Calculated properties

## LiAlSi2O6 (C2/c)
DD-r²SCANH results
calculated energy band gap: 9.84 eV

## NaGe2AsCl14 (P-31c)
HSE06 results
calculated energy band gap: 2.88 eV

## CePH (P63/mmc)
HSE06 results
calculated energy band gap: 0.83 eV

## GaYGeO5 (Pbam)
HSE06 results
calculated energy band gap: 5.32 eV

## Cu2ICl (P4/nmm)
HSE06 results
calculated energy band gap: 2.57 eV

## IrB3S3 (Cm)
HSE06 results
calculated energy band gap: 3.34 eV

## ScNa3Br6 (P-31c)
HSE06 results
calculated energy band gap: 4.87 eV

## MgSb2O4 (P42/mbc)
HSE06 results
calculated energy band gap: 3.42 eV

## PdZnCl4 (C2/c)
HSE06 results
calculated energy band gap: 3.12 eV

## NaAlSe2 (I4/mcm)
HSE06 results
calculated energy band gap: 3.22 eV

## Pt2CsP2 (I4/mmm)
PBE results
calculated energy band gap: 0.00 eV

## AlTb (Pbcm)
r2SCAN results
remark: 4f levels left out
calculated energy band gap: 0.00 eV

## Sn3BaO4 (P-62c)
HSE06 results
calculated energy band gap: 2.57 eV

## ErPS (Pnma)
HSE06 results
remark: 4f levels left out
calculated energy band gap: 0.66 eV

## ZrScTe4 (P2/m)
r²SCAN+rVV10 results
calculated energy band gap: 0.00 eV

## ZnLi2H4 (Fd-3m)
HSE06 results
calculated energy band gap: 3.88 eV

## ScO2H (Cmc21)
an optimally tuned hybrid results
calculated energy band gap: 7.77 eV

## ZnIn2Se4 (I-4)
HSE06 results
calculated energy band gap: 1.94 eV
experimental value: band gap = 1.82 eV (defect chalcopyrite, 298 K)

## Li2GeO3 (Cmc21)
r2SCAN results
calculated energy band gap: 4.48 eV
experimental value: optical gap = 6.0 eV

## layered monoclinic GeSe2
optB86b-vdW results
calculated energy band gap: 1.37 eV
experimental value: band gap = 2.5 eV (crystalline)

## Cu2ZnSiSe4 (Pnma)
HSE06 results
calculated energy band gap: 1.71 eV
experimental value: Cu2ZnSiSe4 (wurtz-stannite, Pmn21): band gap = 2.2 eV (300 K, indirect)

## ScCs3ICl5 (Cc)
HSE06 results
calculated energy band gap: 4.76 eV

## Na7O2Cl3 (I4/mmm)
an optimally tuned hybrid results
calculated energy band gap: 5.24 eV

## Zn4Mg3Ge4TeO18 (P3)
HSE06 results
calculated energy band gap: 4.53 eV